First-principles data

compound; symmetry; system; observed; method; volume [Å³ per atom]
Fe₄PtNi₃; #12; under biaxial strain of +1% in the (001) plane; -; EAM (force field); 11.6
Li₂InSn; #225; under 8 GPa; -; r²SCAN; 16.8
CaCdO₂; #123; -; -; MACE-MPA-0 (machine-learned potential); 14.6
Al₃SbAs₂; #156; under biaxial strain of -3% in the (0001) plane; -; PBEsol+D3; 23.5
Ge₅Si; #189; -; -; LDA; 21.4
Ga₂AlN₃; #146; -; -; GGA-PBE; 11.4
B3As2Sb; Imm2; -; -; revPBE+D3(BJ); 14.6
CsSnClI2; Pmmm; -1% uniaxial strain along [010]; -; PET-MAD-S 1.6 (machine-learned potential); 42.0
titanium; #225; under biaxial strain of +1.5% in the (110) plane; unstrained Ti (P63/mmc): volume 17.64 Å³/atom (diffraction); EAM (force field); 18.2
LiTl2InF6; Fm-3m; -; -; GGA-PBE; 15.8
HfTi₂V₂N₅; #160; under biaxial strain of +0.8% in the (0001) plane; -; GFN1-xTB (tight binding); 8.8
ordered Hf₀.₂₅Ti₀.₇₅Si; #47; -; -; PET-MAD-S 1.6 (machine-learned potential); 15.2
MgZnW₂O₈; #3; under biaxial strain of -1% in the (001) plane; -; GGA-PBE; 11.2
YNbC2; R-3m; -; -; PET-OMat-S (machine-learned potential); 13.3
vanadia; #65; -; V2O5 (Pmmn): volume 12.65 Å³/atom (diffraction); GGA-PBE; 11.7
BiSbSe₂Te; #160; under biaxial strain of -1.2% in the (0001) plane; -; PET-OMAD-S+D3(BJ) (machine-learned potential); 26.9
orthorhombic tridymite (silicon dioxide); #20; uniaxial [010] strain of +3%; unstrained SiO2 (C2221): volume 15.08 Å³/atom (diffraction); CHGNet 0.3.0 (machine-learned potential); 16.1
ordered Ge₀.₂₅Si₀.₇₅O₂; #12; under biaxial strain of +0.8% in the (001) plane; -; rigid-ion Morse (force field); 8.7
NiZrO₃; #161; -; -; GGA-PBEsol; 11.0
GeSiO4; I-4m2; -; -; MACE-MPA-0 (machine-learned potential); 9.8
CaF2-type cobalt disilicide; -; under biaxial strain of -1% in the (001) plane; unstrained CoSi2 (Fm-3m): volume 12.87 Å³/atom (diffraction); revPBE; 12.9
In₂GaAl₄P₇; #44; under biaxial strain of +0.5% in the (001) plane; -; MACE-MPA-0 (machine-learned potential); 22.4
WMoSeTe₃; #156; under biaxial strain of -3% in the (0001) plane; -; rev-vdW-DF2; 23.0
Cu₆Ir₃Pt; #187; -; -; LDA; 12.5